With PBEsol+D3(BJ)-ATM, we obtain for zincblende mercury selenide (space group F$\bar{4}$3m, No. 216) (under biaxial strain of +2.4% in the (111) plane, other dimensions fixed) a lowest q = 0 optical phonon frequency ν$_{opt}$ (minus sign if imaginary) of 117.6 cm^-1. With DFT (PBE), we obtain for orthorhombic TiSiO$_{4}$ (titanium orthosilicate) (space group Cmmm, No. 65) (remark: without LO-TO splitting) a top zone-centre optical mode of 827 cm^-1. Calculations on hexagonal FeAs (iron arsenide) (space group P6$_{3}$/mmc, No. 194) with DFT (PBEsol) (remark: not the ground state) yield a near-Fermi-level density of states (DOS, window half-width ≈ 0.2 eV) of 0.889 states/eV per atom, an avg. Fermi velocity v$_{F}$ of 3.301 10⁵ m/s, a spin polarization around the Fermi energy of -33.27 % and a maximum atom-resolved spin moment of 0.893 μB. In experiments on FeAs (MnP type, Pnma), the ordered moment is 0.5 μB (for Fe, double-helical spin order). Calculations on orthorhombic ordered ZrSi$_{0.5}$Ge$_{0.5}$O$_{4}$ (space group Imm2, No. 44) with DFT (PBEsol) yield a formation energy from the elements of -2.7 eV per atom. Calculations on orthorhombic AlB$_{2}$As$_{3}$ (space group Cmcm, No. 63) with HSE06@PBE yield a calculated lowest direct bandgap of 1.139 eV. With DFT (PBE), we obtain for trigonal ZrAl$_{4}$C$_{4}$ (space group P$\bar{3}$m1, No. 164) (+2% axial strain along [1$\bar{1}$00] at fixed cross-section) a near-Fermi-level density of states (DOS, window half-width ≈ 0.4 eV) of 0.121 states/eV per atom, an energy relative to the unstrained structure of 4.898 meV atom⁻¹ and a uniaxial normal stress (compression negative) of 6.555 GPa. Calculations on trigonal Sr$_{3}$Al$_{3}$Si$_{2}$TaO$_{14}$ (space group P321, No. 150) with DFT (PBEsol) (remark: doubtful) yield a hole eff. mass (directional harmonic avg.) of 2.808 m0. Calculations on Nb6AlSiC4 (space group P-6m2) with revPBE yield a formation energy from the elements of -0.6 eV per atom. Calculations on a sheet of TlGaS2 (+1% biaxial strain in its plane) with DFT (LDA) yield a lowest q = 0 optical phonon frequency ν$_{opt}$ (minus sign if imaginary) of 46.09 cm^-1. With DFT (PBE), we obtain for CdIn4As4Se (space group R3m) a volume of 30 Å^3/atom. With WC, we obtain for orthorhombic LiFePO$_{4}$ (lithium iron phosphate) (space group Pnma, No. 62) (under biaxial strain of +1% in the (001) plane) a maximum atom-resolved spin moment of 3.580 μB. When unstrained LiFePO4 (olivine, orthorhombic, Pnma) is measured, the ordered moment is 4.09 μB (for Fe, quoted from earlier work). With DFT (r2SCAN), we obtain for tetragonal ordered NiZnSb$_{0.5}$As$_{0.5}$ (space group P4mm, No. 99) (remark: doubtful: it includes the strain energy of another functional's geometry) a formation energy from the elements of -0.1 eV per atom.